Calculated properties

Task: estimate the PBE result for the (010) ordered Zr0.5Ti0.5Si surface [Pmn2_1] (6.8 Å film).
Answer: average nearest-neighbor distance ⟨d_NN⟩ 2.501 Å, vertical distance between the film's topmost and bottommost nuclei 5.193 Å and shortest interatomic distance d_min 2.416 Å

Q: What does PET-MAD-S 1.6 (machine-learned potential) give for the (11-20) molybdenum mononitride surface [P6_3/mmc] (7.1 Å film)?
A: The surface formation energy is 2.48 J m⁻².

Task: estimate the RPBE result for a neutral P interstitial in Li4BaP2 [I41/amd] (28-atom cell).
Answer: calculated largest gap near E_F 0.570 eV and calculated HOMO-LUMO energy gap ΔE_HL 0.000 eV

Q: What does HSE06@PBE give for the (11-20) ordered CdS0.5Se0.5 surface [P3m1] (8.6 Å film)?
A: The calculated minimum direct band gap is 2.457 eV.

Task: estimate the r²SCAN result for the (110) ordered Ta0.5Nb0.5C surface [P4/mmm] (6.6 Å film) (remark: doubtful: it includes the strain energy of another functional's geometry).
Answer: surface formation energy 1.53 J m⁻²

Q: What does PBE give for zinc germanium arsenide [R3m]?
A: The N(E) within ~0.2 eV of E_F is 0.156 states/eV per atom and the ⟨v_F⟩ is 4.834 10⁵ m/s.

Q: What does WC give for the (100) Cd3SeTe2 surface [Imm2] (6.8 Å film) (remark: doubtful: it includes the strain energy of another functional's geometry)?
A: The surface formation energy is 0.33 J m⁻².

Task: estimate the PBE0@PBE result for anti-CdCl2-type Cs2O [R-3m].
Answer: calculated largest gap near E_F 3.009 eV and calculated HOMO-LUMO energy gap ΔE_HL 3.009 eV
In the lab, it shows a band gap of 2.0 eV (n-type).

Task: estimate the PBE result for orthorhombic CaCl2 [Pnnm].
Answer: volume 29.0 A^3/atom
Experiment gives it a volume of 28.09 Å³/atom (diffraction).

Q: What does PBEsol give for the (11-20) surface of InGaAlP3 [P3m1] (5.9 Å film)?
A: The EA is 4.96 eV.

Task: estimate the PBE result for In2GaAl3P5N [P31m].
Answer: volume 20.3 A^3/atom

Task: estimate the PBEsol result for the (11-20) Ga4P2AsSb surface [R3m] (8.0 Å film).
Answer: VBM depth below vacuum 4.98 eV